First-principles data

[r2SCAN meta-GGA] Ti3Mo5 [P4/mmm, #123], -2.4% equibiaxial strain in (110): cell length a = 3.153 Å, lattice constant c = 12.40 Å, density ρ = 8.411 g cm⁻³, average nearest-neighbour interatomic distance = 2.634 Å, shortest Ti–X distance (X in the first shell) = 2.648 Å, d_max from Ti to its first coordination shell = 3.153 Å
[DFT (PBEsol)] Cd4SSe3 [P3m1]: Hill shear modulus = 15.23 GPa, Young's modulus E in the Hill approximation = 41.77 GPa, elastic stiffness coefficient c11 = 75.48 GPa, elastic stiffness coefficient c12 = 46.20 GPa, elastic stiffness coefficient c13 = 39.63 GPa
[HSE06 hybrid DFT] BaSrTe2O8 [P-3m1]: V/N = 21 Å3/atom
[rMS-RPBEl] Ag2InO4 [I41/a]: DOS within ~0.4 eV of E_F = 0.466 states/eV per atom
[SCAN+rVV10] VPt3Se6Te2 [P3m1, #156], +1% axial strain in the [11-20] direction: spin polarisation in the vicinity of the Fermi level = 42.77 %, maximum spin magnetic moment on a single atom = 1.864 μB
[MACE-MPA-0 (machine-learned potential)] Mg2GdPd [I4/mmm, #139] (remark: doubtful): Hill shear modulus = 14.14 GPa, Young's modulus E in the Hill approximation = 39.51 GPa, maximum zone-centre vibrational frequency of the computational cell = 250.2 cm⁻¹, Poisson's ratio (Voigt–Reuss–Hill average) = 0.397, longitudinal acoustic velocity (polycrystalline average) = 3.690 km s⁻¹, shear sound speed (polycrystalline) = 1.528 km s⁻¹
[r2SCAN meta-GGA] MgZnMo2N4 [P-3m1], -3.6% uniaxial strain along [0001]: V/N = 10 Å3/atom
[r2SCAN meta-GGA] Ga4AlPN6 [R3, #146]: harmonic average of the effective mass of holes over crystal directions = 1.243 m_e, Hill shear modulus = 49.23 GPa, Young's modulus E in the Hill approximation = 135.4 GPa, elastic stiffness coefficient c11 = 304.9 GPa, elastic stiffness coefficient c12 = 128.9 GPa
[DFT-LDA] VZrPt2S8 [P3m1, #156]: magnetic moment per atom = 0.1 Bohr magnetons per atom
[B3LYP] PbCd3SeTe3 [Pmm2, #25], +1% biaxial strain in (001), no Poisson relaxation: computed energy gap = 2.1 eV
[r2SCAN meta-GGA] rock-salt SrO [Fm-3m]: computed energy gap = 3.8 eV [experimental value: band gap = 5.7 eV]
[PBEsol+DMFT] Fe3CoPdMn [P3m1, #156], under 20 GPa: maximum dynamically screened moment of a d shell in the paramagnetic state = 3.115 μB, max. instantaneous d moment = 3.390 μB
[HSE06 hybrid DFT] Sc5AuAg4 [P4/mmm, #123]: min. optical phonon freq. at Γ (imag. as negative) = 47.17 cm⁻¹
[r2SCAN meta-GGA] TiAl3-type Pd3In [I4/mmm], +2.4% shear strain between [100] and [001]: average nearest-neighbour interatomic distance = 2.762 Å, shortest Pd–X distance (X in the first shell) = 2.761 Å, d_max from Pd to its first coordination shell = 2.920 Å
[HSE03+SOC] Mg4Cd2STe5 [P3m1, #156]: DOS within ~0.4 eV of E_F = 0.066 states/eV per atom
[r2SCAN meta-GGA] Ba4TiRuO8 [Cmmm, #65], constrained to the Sr4TiRuO8 lattice: magnetic moment per atom = 0.1 Bohr magnetons per atom